First-principles data

Mo₂N [I4₁/amd]
functional: r²SCAN+rVV10
cell parameter a: 4.248 Å
lattice constant c: 7.899 Å
expt.: a = 4.21, c = 8.06 Å (tetragonal)

GdPt [Pnma]
functional: optB86b-vdW
magnetization M: 3.6 Bohr magnetons per atom
expt.: saturation moment per atom = 3.35 μB (polycrystal, 4.2 K, spontaneous magnetization)

Cs₂MgSe₈Sn₃ [P2₁2₁2₁], after r2SCAN+rVV10 structural relaxation
functional: HSE06
remark: it relaxed far from the starting structure
computed minimum direct band gap: 2.15 eV
expt.: band gap = 1.92 eV (orthorhombic)

CaGeO₃ perovskite [Pnma]
functional: optB86b-vdW
second-order elastic constant C33: 306 GPa
second-order elastic constant C44: 117 GPa
second-order elastic constant C66: 135 GPa